formula  space group  case  functional  volume [Å³ per atom]  experimental value
orthorhombic tin(II) oxide  Pmn2<sub>1</sub>, No. 31  -0.5% biaxial strain in the (100) plane  r2SCAN+D3(BJ)  19.0  unstrained SnO (P4/nmm): volume = 17.48 Å³/atom (diffraction)
tetragonal AlFe<sub>2</sub>ScO<sub>6</sub>  P4/mmm, No. 123  -  optPBE-vdW  10.4  -
CaSnO3  R-3  -4.5% biaxial strain in the (0001) plane  CHGNet 0.3.0 (machine-learned potential)  13.2  unstrained CaSnO3 (R-3): volume = 13.29 Å³/atom (diffraction)
hexagonal CuSrSb  P6<sub>3</sub>/mmc, No. 194  -  r2SCAN  26.2  -
orthorhombic InB<sub>3</sub>N<sub>4</sub>  Amm2, No. 38  -  PET-OMat-S (machine-learned potential)  10.0  -
tetragonal AgBaSeF  P4/nmm, No. 129  -  revPBE0  23.2  -
cubic indium mononitride  -  at 5 GPa  HSE06  15.0  InN (P63mc) at ambient pressure: volume = 15.39 Å³/atom (diffraction)
tetragonal Ru<sub>6</sub>FeSb  P4/mmm, No. 123  -  PET-OMat-S (machine-learned potential)  14.2  -
triclinic PtHf<sub>3</sub>Se<sub>8</sub>  P1, No. 1  -3% biaxial strain in the (001) plane  SevenNet-l3i5+D3(BJ) (machine-learned potential)  22.2  -
monoclinic C<sub>2</sub>Cl<sub>3</sub>N  P2<sub>1</sub>/c, No. 14  at 1.5 GPa  r2SCAN+D3(BJ)  18.6  -
orthorhombic HfGe<sub>2</sub>SiO<sub>8</sub>  Cmmm, No. 65  -  r2SCAN  9.7  -
cubic MoKCsBr<sub>6</sub>  F-43m, No. 216  -  LDA+U  29.1  -